Calculated properties

We ran vdW-DF2 on Pb2V2O5(SeO3)2 (P-1) and found that its heat of formation is -1.78 eV atom⁻¹.
When La3CuO2S3 (Pnma) is calculated with r²SCAN+rVV10, the heat of formation is -2.73 eV atom⁻¹.
When InBr (indium bromide) (Cmcm) is calculated with rVV10, the heat of formation is -0.74 eV atom⁻¹. In experiments on InBr (Cmcm), the formation enthalpy is -175.3 kJ/mol, or -0.9084 eV/atom (298 K).
When Heusler Co2MnSi (Fm-3m) is calculated with PBE, the heat of formation is -0.43 eV atom⁻¹. In the lab, it shows a formation enthalpy of -169 kJ/mol (at 298 K, by direct synthesis calorimetry).
We ran vdW-DF3-opt2 on the Lu-Au compound LuAu2 (I4/mmm) and found that its heat of formation is -0.89 eV atom⁻¹.
We ran PBEsol on beta-YF3 and found that its heat of formation is -4.16 eV atom⁻¹. Experimentally, it has a formation enthalpy of -1718.8 kJ/mol, or -4.4535 eV/atom (298 K).
When alpha-SnS (Pnma) is calculated with r²SCAN+rVV10, the heat of formation is -0.52 eV atom⁻¹. As measured, it has a formation enthalpy of -100 kJ/mol (298 K).
We ran RPA on hexagonal NbB2 (structure from r2SCAN relaxation) and found that its heat of formation is -0.74 eV atom⁻¹. In the lab, NbB2 (P6/mmm) shows a formation enthalpy of -219 kJ/mol, or -0.7566 eV/atom (298 K, calorimetry).